| Formula | Space group | System | Functional | Remark | Result | lab value |
|---|---|---|---|---|---|---|
| Ge2SiC | P-6m2 | - | rev-vdW-DF2 | - | average Fermi velocity 3.901 10⁵ m/s | - |
| InAuPdBi | F-43m | - | DFT (LDA) | - | E_form 0.12 eV per atom | - |
| lithium oxide bromide antiperovskite | - | - | PBE+D3 | without LO-TO splitting | highest optical phonon frequency at Γ 507 cm⁻¹ | - |
| 1T-TaSe2 | P-3m1 | - | optB88-vdW | - | volume per atom 22.8 Å³/atom | TaSe2 (P63/mmc): volume = 21.58 Å³/atom (diffraction) |
| ordered BaZr0.5Ti0.5O3 | Fm-3m | uniaxial strain ε = +1% along [110] | PBE0+D3(BJ) | - | theoretical minimum vertical band gap 4.613 eV | - |
| Tl4SnS4 | P-43m | - | DFT (LDA) | - | K0 40 GPa | - |
| BaAu5 | P6/mmm | - | DFT-PBEsol | - | electronic density of states near the Fermi level (within about 0.2 eV) 0.463 states/eV per atom | - |
| BaHfPBi | R3m | - | PET-MAD-S 1.6 (machine-learned potential) | - | softest optical mode frequency at q = 0 (negative if unstable) 80.07 cm⁻¹ | - |